Simulation summary

Bi1 Cu1 Se3 Sr1 in P-1, no. 2 / HSE06 / calculated largest gap near EF: 1.496 eV / calculated energy separation between the highest filled and lowest empty states: 1.496 eV
Ba3 O9 Sn1 Ti2 in Cmm2, no. 35, O_i⁰ defect, 30-atom cell / HSE06 / calculated largest gap near EF: 4.035 eV / calculated energy separation between the highest filled and lowest empty states: 4.035 eV
cadmium stannate in Pbam, no. 55, Al_Sn defect, 1 in 4 / LDA / calculated largest gap near EF: 0.794 eV / calculated energy separation between the highest filled and lowest empty states: 0.000 eV
Ag2 Rb2 Se4 Th1 in C2/m, no. 12 / PBEsol / calculated largest gap near EF: 1.150 eV / calculated energy separation between the highest filled and lowest empty states: 1.150 eV
zinc aluminate spinel in Fd-3m, no. 227, Mo_Al defect, 1 in 8 / HSE06 / calculated largest gap near EF: 2.856 eV / calculated energy separation between the highest filled and lowest empty states: 2.856 eV / total spin magnetic moment of the cell: 3 Bohr magnetons / largest single-site spin moment (m_max): 1.923 Bohr magnetons
Al6 As3 Ga1 P4 in Imm2, no. 44 / DD-RSH-CAM / calculated largest gap near EF: 1.914 eV / calculated energy separation between the highest filled and lowest empty states: 1.914 eV
Ba2Ag2SeTeF2 in P4mm / LDA / calculated largest gap near EF: 1.146 eV / calculated energy separation between the highest filled and lowest empty states: 1.146 eV
S2 Se2 Sn1 Zr1 in C2/m, no. 12 / HSE06+D3(BJ) / calculated largest gap near EF: 0.438 eV / calculated energy separation between the highest filled and lowest empty states: 0.438 eV
Al1 Fe1 La2 O6 in C2/m, no. 12, Mn_Fe defect, 1 in 4 / DD-r2SCANH (remark: not the ground state) / calculated largest gap near EF: 2.860 eV / calculated energy separation between the highest filled and lowest empty states: 2.860 eV / total spin magnetic moment of the cell: 19 Bohr magnetons / largest single-site spin moment (m_max): 4.167 Bohr magnetons
Al1 Ga1 S3 in R32, no. 155, V_Ga⁰ defect, 40-atom cell / mTASK / calculated largest gap near EF: 2.402 eV / calculated energy separation between the highest filled and lowest empty states: 0.000 eV
Mn3 Rb2 Se4 in Ibam, no. 72, V_Mn⁰ defect (site 1 of 2), 36-atom cell / HSE12s (remark: not the ground state) / calculated largest gap near EF: 2.393 eV / calculated energy separation between the highest filled and lowest empty states: 0.063 eV / total spin magnetic moment of the cell: 53 Bohr magnetons / largest single-site spin moment (m_max): 4.619 Bohr magnetons
2H-copper aluminum oxide in P63/mmc, no. 194 / HSE06 / calculated largest gap near EF: 3.522 eV / calculated energy separation between the highest filled and lowest empty states: 3.522 eV
chalcopyrite CuBS2, Pb_Cu defect, 25% Pb / MGGAC / calculated largest gap near EF: 0.933 eV / calculated energy separation between the highest filled and lowest empty states: 0.000 eV [lab value: undoped CuBS2 (I-42d): band gap 3.61 eV (powder, UV-Vis diffuse reflectance)]
silver lanthanum molybdate in I-4, no. 82, W_Mo defect (site 1 of 2), 25% W / WC / calculated largest gap near EF: 2.719 eV / calculated energy separation between the highest filled and lowest empty states: 2.719 eV
lime (calcium oxide), Sc_Ca defect, 1 in 16 / rVV10 (remark: doubtful: the moment doesn't fit the electron count, so bands are partly filled on this k-mesh) / calculated largest gap near EF: 3.428 eV / calculated energy separation between the highest filled and lowest empty states: 0.000 eV [lab value: undoped CaO (Fm-3m): band gap 6.9 eV (direct, optical)]
magnesium aluminate spinel in Fd-3m, no. 227, Mn_Al defect, 1 in 16 / PBEsol / calculated largest gap near EF: 2.035 eV / calculated energy separation between the highest filled and lowest empty states: 0.508 eV